{"compound": "V3W2Mo3", "space_group": "Immm", "system": "(010) surface, 6.5 Å film", "method": "PBEsol", "calculated band gap E_g [eV]": 0.00}
{"compound": "CdTe", "space_group": "I4/m", "method": "GW (G0W0@r2SCAN)", "calculated band gap E_g [eV]": 1.60, "measured": "CdTe (F-43m): band gap 1.45 eV (298 K)"}
{"compound": "Ga5P2Sb3", "space_group": "R3m", "system": "(11-20) surface, 8.3 Å film", "method": "HSE06", "calculated band gap E_g [eV]": 1.38, "measured": "GaP0.40Sb0.60 (alloy, zinc blende, F-43m): band gap 1.04 eV (film, 300 K, spectroscopic ellipsometry)"}
{"compound": "TlSbO4", "space_group": "Cmmm", "method": "HSE06", "calculated band gap E_g [eV]": 1.04}
{"compound": "ScAuSi", "space_group": "P-6m2", "system": "(11-20) surface plane, 8.4 Å thick layer", "method": "v2-sregTM", "calculated band gap E_g [eV]": 0.00}
{"compound": "Sc2InS", "space_group": "R-3m", "system": "(11-20) surface, 5.3 Å film", "method": "PBEsol", "calculated band gap E_g [eV]": 0.00}
{"compound": "SrCuNiP₂", "space_group": "I-4m2", "system": "(100) surface plane, 12.0 Å thick layer", "method": "PBEsol", "calculated band gap E_g [eV]": 0.00}
{"compound": "SrZnBiSb", "space_group": "I4/mmm", "system": "(100) surface, 11.2 Å film", "method": "HISS+SOC", "calculated band gap E_g [eV]": 0.00}
{"compound": "LaH2I", "space_group": "R-3m", "method": "HSEsol", "calculated band gap E_g [eV]": 2.90}
{"compound": "TiP₂O₆F₂", "space_group": "P-3", "method": "HSE06+D3", "calculated band gap E_g [eV]": 4.62}
{"compound": "Cd2ZnSe3", "space_group": "Cmc21", "system": "(110) surface, 12.3 Å film", "method": "HSE12", "calculated band gap E_g [eV]": 2.65, "measured": "bulk Cd2ZnSe3 (alloy, P63mc): band gap 1.99 eV (295 K, photoluminescence)"}
{"compound": "SnGe₃Te₄", "space_group": "Amm2", "method": "revTPSS", "calculated band gap E_g [eV]": 0.00}
{"compound": "VHfTaC₃", "space_group": "I4mm", "method": "PBEsol", "calculated band gap E_g [eV]": 0.00}
{"compound": "Ta₄Rh₅", "space_group": "I4/mmm", "method": "HISS", "calculated band gap E_g [eV]": 0.00}
{"compound": "V₃C", "space_group": "Pnma", "system": "(010) surface plane, 16.4 Å thick layer", "method": "HSE06", "calculated band gap E_g [eV]": 0.00}
{"compound": "SrCo2Ga5", "space_group": "Immm", "system": "(100) surface, 5.9 Å film", "method": "PBEsol", "calculated band gap E_g [eV]": 0.00}